PBEsol predicts that tetragonal Ti-Cu compound Ti3Cu4 [I4/mmm] (+2.4% biaxial strain in the (001) plane) has a near-Fermi-level density of states (DOS, window half-width ≈ 0.2 eV) of 0.544 states/eV per atom, a spin polarization near the Fermi level of 3.95 %, a maximum atom-resolved spin moment of 0.211 μB and an energy relative to the unstrained structure of 9.708 meV atom⁻¹. Experiment gives unstrained Ti3Cu4 (I4/mmm) an ordered moment of 0.17 μB (single crystal, for Ti, 5 K, single-crystal neutron diffraction). mBEEF predicts that hexagonal Ni-Au-Sn compound Ni3AuSn2 [P6/mmm] (P6/mmm order with 33% unlike pairs) (remark: doubtful: it includes the strain energy of another functional's geometry) has an enthalpy of formation of -0.2 eV atom⁻¹. r2SCAN+rVV10 gives trigonal zirconium molybdenum selenide ZrMo2Se8 [P-3m1] a theoretical lowest direct bandgap of 0.493 eV. LDA gives trigonal Ru-Ni-Al compound RuNi2Al3 [P-3m1] a near-Fermi-level density of states (DOS, window half-width ≈ 0.2 eV) of 0.505 states/eV per atom. BLYP predicts that TiP [Fm-3m] has a near-Fermi-level density of states (DOS, window half-width ≈ 0.2 eV) of 0.750 states/eV per atom, a ⟨vF⟩ of 4.643 10⁵ m/s, a modulus of rigidity (Hill average) of 72.93 GPa, a Young's modulus (Voigt–Reuss–Hill average) of 181.3 GPa, an elastic stiffness c11 of 263.9 GPa and an elastic stiffness c12 of 44.42 GPa. PBEsol gives HfAgF6 [P4/mmm] (P4/mmm order with 67% unlike pairs) a cell volume per atom of 18 Å3/atom. r2SCAN+SOC gives orthorhombic Ti-Rh-Sn-Pb compound Ti3Rh6SnPb2 [Immm] (on the lattice of Ti3Rh6SnGe2) a near-Fermi-level density of states (DOS, window half-width ≈ 0.4 eV) of 0.477 states/eV per atom. PBEsol gives monoclinic gold indium antimonide Au8In2Sb [C2/m] an average Au-site bond length (first coordination sphere) of 2.916 Å. optPBE-vdW predicts that trigonal V3S3Se2Te [P3m1] has a magnetic moment per atom of 0.3 μB/atom. PBEsol predicts that orthorhombic manganese carbide Mn2C [Pnnm] (spins 90° spiral) has a near-Fermi-level density of states (DOS, window half-width ≈ 0.4 eV) of 1.330 states/eV per atom, a maximum atom-resolved spin moment of 0.000 μB and a relative total energy (ferromagnetic start = 0) of 6.147 meV per Mn atom. PBEsol+DMFT predicts that BaYMn4P4 [P4/mmm] (at 1.5 GPa) has a highest long-lived on-site d-electron moment in the paramagnetic (PM) phase of 1.155 μB, a largest unscreened (instantaneous) d-shell local moment of 2.199 μB and a quasiparticle mass enhancement of 2.607. PBEsol predicts that La2Ir3GaSi4 [P-4m2] (at 1.5 GPa) has a cell volume per atom of 17 Å3/atom. HSE06 predicts that tetragonal Fe-Co-Ni compound Fe3CoNi12 [P4/mmm] has an enthalpy of formation of -0.2 eV atom⁻¹. r²SCAN gives rhombohedral Hf-V-Co compound Hf2V3Co [R-3m] (at 10 GPa) a ΔV/V of -5.041 %. MACE-MPA-0 (machine-learned potential) predicts that tetragonal Ni-Rh-Co compound NiRh3Co4 [P4mm] (-1.5% uniaxial strain along [110]) has an energy relative to the unstrained structure of 1.697 meV atom⁻¹ and a uniaxial stress (+ tensile, − compressive) of -2.946 GPa. PBEsol gives orthorhombic Gd-Ni-Zn compound Gd2NiZn3 [Pmm2] (-0.75% uniaxial strain along [010]) a magnetic moment per atom of 2.4 μB/atom.